Calculated properties

1. MgZnO2 [Cm], (010) surface, 4.9 Å film: DFT-PBEsol conduction band minimum below the vacuum level 3.5 eV
2. Al2NiPt [P21], (100) face, 4.7 Å thick: DFT-PBE WF 4.6 eV
3. ordered Ge0.125Si0.875 [R3], neutral germanium self-interstitial, 32 atoms per supercell: vdW-DF density of electronic states g(E) within roughly 0.4 eV on either side of the Fermi level 0.206 states/eV per atom
4. rock-salt strontium oxide, (001) face, 13.0 Å thick: DFT-HSE06 VBM depth below vacuum 4.6 eV
5. ordered In0.5Ga0.25Al0.25N [P3m1], (11-20) face, 6.7 Å thick: PBE0@PBE theoretical direct gap Eg,dir 2.588 eV
6. Ga2Pd3Pt3 [Fmmm]: DFT-PBE ΔEf -0.4 eV/atom
7. NiAs-type ZrTe [P63/mmc], Pb substituting for Zr, 1 in 18: DFT-PBEsol density of electronic states g(E) within roughly 0.4 eV on either side of the Fermi level 0.496 states/eV per atom
8. hexagonal-diamond germanium: DFT-PBEsol volume 23 Å³/atom; vs observed: Ge (Fd-3m): volume 22.64 Å³/atom (298 K, diffraction)
9. Al2NP [Cm], biaxially strained by -2.25% in the ordered crystal's own (10-10) plane: DFT-PBEsol theoretical HOMO-LUMO energy gap ΔEHL 0.000 eV
10. B2 CdSc, (110) face, 7.4 Å thick: WC (remark: doubtful: it includes the strain energy of another functional's geometry) specific surface energy 1.3 J/m^2
11. ordered Hf0.5Zr0.5O2 [Pmmn], (010) face, 7.1 Å thick: revPBE VBM depth below vacuum 5.6 eV
12. Ag2Ni3Sn2 [C2/m], (001) face, 15.2 Å thick: DFT-r2SCAN WF 4.3 eV